Compound & Space group & experimental value & Theory & Remark & ΔE$_f$ [eV per atom] \\
\hline
TlTe & I4/mcm & formation enthalpy = -45 kJ/mol (at 298 K, by electromotive force measurements) & DFT (PBE) & - & -0.24 \\
ordered PdPtSe$_{0.5}$S$_{0.5}$Te & P3m1 & - & DFT (PBE) & - & -0.20 \\
Lu$_4$GaNbO$_{10}$ & Cc & - & SevenNet-0+D3(BJ) (machine-learned potential) & - & -3.18 \\
TaVN$_2$ & Imm2 & - & DFT (r2SCAN) & - & -1.31 \\
InGaSe$_2$Te & R3m & - & MACE-MPA-0 (machine-learned potential) & doubtful: it includes the strain energy of another functional's geometry & -0.36 \\
platinum diphosphide (PtP$_2$) & C2/c & - & DFT (PBEsol) & - & -0.63 \\
Zr3TiO8 & I-42m & - & DFT (PBE) & doubtful: it includes the strain energy of another functional's geometry & -3.31 \\
Ag$_2$HgGe & F$\bar{4}$3m & - & PET-MAD-S 1.6 (machine-learned potential) & - & 0.27 \\